{"formula": "rhombohedral Sc₃Zr₅N₈", "sg": "R3̄m, #166", "case": "neutral missing Zr atom (site 2 of 3), 32-atom supercell", "xc": "PBEsol", "near-Fermi-level density of states (DOS, window half-width ≈ 0.4 eV) [states/eV per atom]": 0.213}
{"formula": "orthorhombic NbVO₅", "sg": "Pnma, #62", "case": "Al replacing vanadium, 1 of 4 replaced", "xc": "r²SCAN", "highest spin magnetic moment among all atomic sites [Bohr magnetons]": 0.311}
{"formula": "monoclinic Hf₂TiN₃", "sg": "P2₁/m, #11", "case": "(100) facet, 10.8 Å thin film", "xc": "r²SCAN", "mean nearest-neighbour (NN) spacing [angstrom]": 2.111, "height difference between the highest and lowest nuclei in the film [angstrom]": 9.557, "shortest interatomic distance d_min [angstrom]": 1.957}
{"formula": "orthorhombic NbTi₃O₈", "sg": "Pmm2, #25", "xc": "PBEsol+DMFT", "maximum long-time d-shell magnetic moment in the paramagnetic phase [Bohr magnetons]": 0.116, "largest instantaneous d-shell magnetic moment [Bohr magnetons]": 1.363}
{"formula": "Rb2Mn3Se4", "sg": "Ibam", "case": "neutral Mn interstitial, 36-atom cell, from the pure elements", "xc": "r²SCAN", "remark": "not the ground state", "E_form [eV]": 1.23}
{"formula": "rhombohedral ScTi₃Fe₈", "sg": "R3m, #160", "case": "Cu replacing Fe (site 1 of 4), 1 of 24 replaced", "xc": "r²SCAN", "remark": "doubtful", "near-Fermi-level density of states (DOS, window half-width ≈ 0.4 eV) [states/eV per atom]": 0.625, "spin polarisation in the vicinity of the Fermi level [%]": -20.69, "cell spin magnetic moment [Bohr magnetons]": 38.11, "highest spin magnetic moment among all atomic sites [Bohr magnetons]": 2.551}
{"formula": "minium (Pb₃O₄)", "case": "Al replacing Pb (3-fold site), 1 of 12 replaced", "xc": "PBEsol", "substitution energy E_sub [eV]": -3.05}
{"formula": "tetragonal Ba₂ScSnO₆", "sg": "P4/mmm, #123", "xc": "HISS", "near-Fermi-level density of states (DOS, window half-width ≈ 0.4 eV) [states/eV per atom]": 0.569}
{"formula": "tetragonal Zr₅NiZn₄", "sg": "P4/mmm, #123", "case": "(101) facet, 9.6 Å thin film", "xc": "BEEF-vdW", "remark": "doubtful: it includes the strain energy of another functional's geometry", "surface energy [J/m2]": 1.81}
{"formula": "Ru4Zn2GaGe", "sg": "P4/mmm", "case": "neutral Ge vacancy, 32-atom cell, from the pure elements", "xc": "HSE06", "remark": "doubtful: it includes the strain energy of another functional's geometry", "E_form [eV]": 5.23}
{"formula": "orthorhombic YPtSi", "sg": "Pnma, #62", "case": "Hf replacing Y, 1 of 8 replaced", "xc": "MVS", "near-Fermi-level density of states (DOS, window half-width ≈ 0.4 eV) [states/eV per atom]": 0.347}
{"formula": "cubic Rb₂AgNiF₆", "sg": "Fm3̄m, #225", "case": "(110) facet, 11.9 Å thin film", "xc": "r²SCAN", "net magnetization [Bohr magnetons per atom]": 0.10}
{"formula": "Ta2WB2", "case": "(100) film, about 12 Å thick (on the ordered crystal's own axes), with Mo for the outermost Ta", "xc": "HSE06", "WF [eV]": 4.63}
{"formula": "tetragonal FeAlGe", "sg": "P4₂/mmc, #131", "case": "Co replacing Fe, 1 of 8 replaced", "xc": "HISS", "near-Fermi-level density of states (DOS, window half-width ≈ 0.4 eV) [states/eV per atom]": 0.353}
{"formula": "monoclinic Cd₃Se₂Te", "sg": "Cc, #9", "case": "(010) facet, 7.6 Å thin film", "xc": "mTASK", "VBM depth below vacuum [eV]": 5.70}
{"formula": "Ti3Co2Ga3", "sg": "P-62m", "xc": "PBEsol+DMFT", "maximum long-time d-shell magnetic moment in the paramagnetic phase [Bohr magnetons]": 0.122, "largest instantaneous d-shell magnetic moment [Bohr magnetons]": 1.613, "quasiparticle mass enhancement 1/Z": 1.243}
{"formula": "SmAu2Si2", "sg": "I4/mmm", "xc": "r²SCAN", "net magnetization [Bohr magnetons per atom]": 1.14}
{"formula": "rhombohedral ScCl₃", "sg": "R3̄, #148", "xc": "rev-vdW-DF2", "V/N [Å³ per atom]": 25.6, "experiment": "volume 26.11 Å³/atom (293 K, diffraction)"}
{"formula": "TaW3S4Se4", "sg": "Imm2", "case": "neutral Ta interstitial, 24-atom cell", "xc": "HSE06+D3(BJ)", "near-Fermi-level density of states (DOS, window half-width ≈ 0.4 eV) [states/eV per atom]": 0.200}
{"formula": "Mo4AlGeC2", "sg": "P-6m2", "case": "Sb substituting for Ge, 1 in 4", "xc": "PET-MAD-S 1.6 (machine-learned potential)", "substitution energy E_sub [eV]": 0.81}
{"formula": "orthorhombic LaTaO₄", "case": "Te replacing Ta, 1 of 4 replaced", "xc": "optB88-vdW", "cell spin magnetic moment [Bohr magnetons]": 0.995, "highest spin magnetic moment among all atomic sites [Bohr magnetons]": 0.208}
{"formula": "tetragonal GdSnO", "sg": "P4/nmm, #129", "case": "neutral missing O atom, vs. pure elements, 24 atoms/cell", "xc": "r²SCAN", "remark": "doubtful: it includes the strain energy of another functional's geometry", "E_form [eV]": 6.00}
{"formula": "tetragonal WNi₃Zn₂", "sg": "P4/mmm, #123", "case": "(101) facet, 12.9 Å thin film", "xc": "AM05", "remark": "doubtful: it includes the strain energy of another functional's geometry", "surface energy [J/m2]": 2.83}
{"formula": "cinnabar-type CdTe", "sg": "P3₁21, #152", "case": "Bi replacing Cd, 1 of 12 replaced", "xc": "MS-B86bl", "remark": "doubtful: it includes the strain energy of another functional's geometry", "substitution energy E_sub [eV]": 1.83}